First-principles data

In experiments on Sm2O3 (C2/m), the formation enthalpy is -1820 kJ/mol (powder, 298 K, solution calorimetry). We ran r2SCAN meta-GGA on Sm2O3 in C2/m and found that its formation energy from the elements is -3.71 eV atom⁻¹. When Sr3Fe3O8 in Cm, #8 is calculated with r2SCAN meta-GGA, the formation energy from the elements is -2.34 eV atom⁻¹. We ran DFT (PBE) on ZrV4N5 in R-3m, #166 (treated as non-magnetic) and found that its formation energy from the elements is -1.06 eV atom⁻¹. We ran r²SCAN+rVV10 on α-Sr2VO4 in I4/mmm and found that its formation energy from the elements is -3.11 eV atom⁻¹. We ran r2SCAN meta-GGA on V2H in P4_2/nmc, #137 and found that its formation energy from the elements is -0.14 eV atom⁻¹. We ran r²SCANh on AgAlS2 in P3m1, #156 and found that its formation energy from the elements is -0.88 eV atom⁻¹. We ran DFT (PBE) on thiospinel Ni2CoS4 in Fd-3m, #227 and found that its formation energy from the elements is -0.39 eV atom⁻¹. When Bi2TiO5 in I4mm, #107 is calculated with r²SCAN+rVV10, the formation energy from the elements is -1.98 eV atom⁻¹. When Sr2PbSbO6 in P21/c is calculated with r2SCAN meta-GGA, the formation energy from the elements is -2.16 eV atom⁻¹. We ran r²SCANh on Li3ZnAlS4 in P1, #1 and found that its formation energy from the elements is -1.37 eV atom⁻¹. When Mo2NiB2H in P4/mbm, #127 is calculated with r2SCAN meta-GGA, the formation energy from the elements is -0.30 eV atom⁻¹. We ran r2SCAN meta-GGA on Y2Co2Ga in Immm, #71 (treated as non-magnetic) and found that its formation energy from the elements is -0.26 eV atom⁻¹. When GdC4 in C2/m, #12 is calculated with r2SCAN meta-GGA, the formation energy from the elements is -0.15 eV atom⁻¹. We ran r2SCAN meta-GGA on B2 GdAg and found that its formation energy from the elements is -0.27 eV atom⁻¹. We ran r2SCAN meta-GGA on SrTiTeO6 in P312, #149 and found that its formation energy from the elements is -2.46 eV atom⁻¹. We ran r²SCAN+rVV10 on MnSiF6 in R-3 and found that its formation energy from the elements is -3.28 eV atom⁻¹. We ran r2SCAN meta-GGA on NbNiPt in P4_2nm, #102 and found that its formation energy from the elements is -0.51 eV atom⁻¹. We ran r2SCAN meta-GGA on PbGeS3 in Cmce, #64 and found that its formation energy from the elements is -0.52 eV atom⁻¹. Measurements on ZrO2 (phase not stated) find a formation enthalpy of -258.2 kcal/mol (298 K). When ZrO2 in P4_2/m, #84 is calculated with DFT (PBE), the formation energy from the elements is -3.27 eV atom⁻¹. We ran r2SCAN meta-GGA on NaMnF5 in C2/m and found that its formation energy from the elements is -2.79 eV atom⁻¹. When CrUO6 in C2, #5 is calculated with r²SCAN+U, the formation energy from the elements is -2.47 eV atom⁻¹. As measured, HfN (B1, Fm-3m) has a formation enthalpy of -88.2 kcal/mol, or -1.91 eV/atom (298 K). We ran r2SCAN meta-GGA on HfN in P6_3/mmc, #194 and found that its formation energy from the elements is -1.77 eV atom⁻¹. Experimentally, Cu2SnS3 (Cc) has a formation enthalpy of -264 kJ/mol (from its formation enthalpy from sulphides). We ran r²SCAN+rVV10 on Cu2SnS3 in P1, #1 and found that its formation energy from the elements is -0.42 eV atom⁻¹. We ran r²SCAN+rVV10 on chenite Pb4Cu(SO4)2(OH)6 and found that its formation energy from the elements is -1.35 eV atom⁻¹. We ran r²SCAN+rVV10 on SiPN3 in P2_1, #4 and found that its formation energy from the elements is -0.87 eV atom⁻¹. When Cs3PdBi in Cmcm, #63 is calculated with r²SCAN+rVV10, the formation energy from the elements is -0.31 eV atom⁻¹. We ran r2SCAN meta-GGA on LuUSe4 in Imm2, #44 and found that its formation energy from the elements is -1.62 eV atom⁻¹. In experiments on LiF (rock salt, Fm-3m), the formation enthalpy is -146 kcal/mol. We ran r2SCAN meta-GGA on LiF in P-6m2, #187 and found that its formation energy from the elements is -3.15 eV atom⁻¹. We ran r2SCAN meta-GGA on K2Lu2MnO5 in R3m, #160 and found that its formation energy from the elements is -2.76 eV atom⁻¹. When BaAg2TiSe4 in Pma2, #28 is calculated with r2SCAN meta-GGA, the formation energy from the elements is -1.13 eV atom⁻¹. We ran HSE06 hybrid DFT on RbScO2 in P-3m1, #164 and found that its formation energy from the elements is -2.71 eV atom⁻¹. We ran r2SCAN meta-GGA on Pr8Ru4I3 in R-3m, #166 and found that its formation energy from the elements is -0.58 eV atom⁻¹.